{"compound": "Cr3Si-type Nb3Rh", "system": "+2% biaxial strain in the (111) plane", "lab value": "unstrained Nb3Rh (Pm-3n): volume 16.73 Å³/atom (diffraction)", "method": "MS1", "mean atomic volume [Å³ per atom]": 17.2}
{"compound": "AlB3N4", "space_group": "P-4m2", "method": "r2SCAN", "mean atomic volume [Å³ per atom]": 6.9}
{"compound": "cesium strontium bismuth bromide (CsSrBiBr6)", "space_group": "P312", "method": "PET-OMat-S+D3(BJ) (machine-learned potential)", "mean atomic volume [Å³ per atom]": 42.8}
{"compound": "strontium silver zinc phosphide (Sr3Ag2Zn2P4)", "space_group": "P-3m1", "method": "AM05", "mean atomic volume [Å³ per atom]": 21.7}